[GGA-PBEsol] Sc3Zn2Ga in P-3m1, -1.6% biaxial strain in the (0001) plane (remark: without LO-TO splitting): highest zone-center phonon = 251 cm-1
[GGA-PBEsol] Fe2 Mn2 Ni1 in I4mm, no. 107, -0.5% [001] uniaxial strain (remark: doubtful; without LO-TO splitting): highest zone-center phonon = 316 cm-1
[r²SCAN] O1 Zn1 in R3m, no. 160 (remark: without LO-TO splitting): highest zone-center phonon = 557 cm-1 [experiment: O1 Zn1 (P63mc): highest zone-centre phonon = 552 cm⁻¹ (the silent B1 mode, at 10 K, by inelastic neutron scattering, on a single crystal)]
[SOGGA11] Rh1 Zr1 in Pm-3m, no. 221 (remark: without LO-TO splitting): highest zone-center phonon = 118 cm-1
[rVV10] Br6 Ca1 Ge2 in R-3m, no. 166 (remark: without LO-TO splitting): highest zone-center phonon = 251 cm-1
[HSE] Hf1 Mg1 Pd2 in Fm-3m, no. 225 (remark: without LO-TO splitting): highest zone-center phonon = 261 cm-1
[GGA-PBEsol] N5 Nb2 Ta3 in P-6m2, no. 187 (remark: without LO-TO splitting): highest zone-center phonon = 626 cm-1
[r²SCAN] Li3NbO4 in I4/mmm (remark: without LO-TO splitting): highest zone-center phonon = 697 cm-1